First-principles data

TiO2 (anatase), -1.2% biaxial strain parallel to (001) by DFT-PBE => static k value 47; vs measured: unstrained TiO2 (anatase, I41/amd): static permittivity 31 (average over directions)
NaNO2 in Imm2, +1% uniaxial strain along [010] by DFT-PBE => static k value 5; vs measured: unstrained NaNO2 (Imm2): static permittivity 8 (298 K, at 1 kHz)
hexagonal GaS in P-6m2, +1.5% biaxial strain parallel to (0001) by PBE+D3(BJ) (remark: doubtful) => static k value 9; vs measured: unstrained GaS (P63/mmc): static permittivity 8.63 (average over crystal directions)
PbSi5N8 in R-3m, +4.5% biaxial strain in the (0001) plane, other dimensions held by DFT-PBEsol (remark: doubtful) => static k value 19
hexagonal BeF2 in P6_222 by DFT-PBEsol => static k value 3
α-CsCl in Pm-3m by DFT-PBE => static k value 10; vs measured: static permittivity 7.2 (infrared reflectivity oscillator fit)
trigonal BaSb2O6 in P-31m by DFT-PBEsol => static k value 10
rhombohedral ordered LiCl0.5I0.5 in R-3m, -2.4% biaxial strain parallel to (10-10) by DFT (LDA) => static k value 15
orthorhombic Mg2ZnO3 in Pmmm, pressure: 3 GPa by DFT-PBEsol => static k value 13
cubic TiPtGe in F-43m, at the lattice parameters of HfPtGe by DFT-PBEsol => static k value 28
wurtzite AlSb in P63mc, -2% biaxial strain in the (10-10) plane by DFT-PBE (remark: doubtful) => static k value 13; vs measured: unstrained AlSb (zincblende, F-43m): static permittivity 11
K2NaAlF6 in Fm-3m, -2% biaxial strain in the (111) plane by DFT-PBEsol => static k value 7